Task: estimate the DFT-PBEsol result for GeSi2P4 in P21/m (+2.4% biaxial strain in the (100) plane).
Answer: V/N 22.4 A^3/atom

Q: What does DFT-PBEsol give for Co$_{3}$NiCu in R3m, no. 160 (uniaxial [0001] strain of -0.8%)?
A: The V/N is 10.5 A^3/atom.

Q: What does SevenNet-l3i5 (machine-learned potential) give for Mg4Zn3O7 in Cm?
A: The V/N is 9.9 A^3/atom.

Task: estimate the PET-OMAD-S (machine-learned potential) result for ScInAlN$_{3}$ in Imm2, no. 44.
Answer: V/N 10.7 A^3/atom

Q: What does PET-OMAD-S (machine-learned potential) give for W3Ag in P2/m (+1% biaxial strain in the (010) plane)?
A: The V/N is 16.0 A^3/atom.

Task: estimate the MACE-MPA-0 (machine-learned potential) result for FeCo2Ni in P4/mmm.
Answer: V/N 11.3 A^3/atom

Task: estimate the DFT-r2SCAN result for C15 TaV$_{2}$ in Fd$\bar{3}$m, no. 227 (+3.6% isotropic strain within the (001) plane).
Answer: V/N 15.3 A^3/atom
Experiment gives unstrained TaV2 (Fd-3m) a volume of 15.29 Å³/atom (diffraction).

Q: What does PET-OMat-S (machine-learned potential) give for InGa$_{6}$AlN$_{8}$ in Pm, no. 6 (+1% isotropic strain within the (010) plane)?
A: The V/N is 12.3 A^3/atom.

Task: estimate the DFT-PBEsol result for TiVSi4 in Amm2 (-1.2% biaxial strain in the (010) plane).
Answer: V/N 13.1 A^3/atom

Q: What does DFT-PBEsol give for Cd3Hg2Se5 in I-4m2?
A: The V/N is 28.6 A^3/atom.

Task: estimate the DFT-PBEsol result for rhombohedral AgBiSe$_{2}$ (uniaxial [11$\bar{2}$0] strain of +2.4%).
Answer: V/N 23.9 A^3/atom
In the lab, unstrained AgBiSe2 (R-3m) shows a volume of 24.77 Å³/atom (diffraction).

Q: What does PBE+D3(BJ) give for Cu in Fm$\bar{3}$m, no. 225 (P = 8 GPa)?
A: The V/N is 10.8 A^3/atom.
As measured, Cu (Fm-3m) at ambient pressure has a volume of 11.60 Å³/atom (diffraction).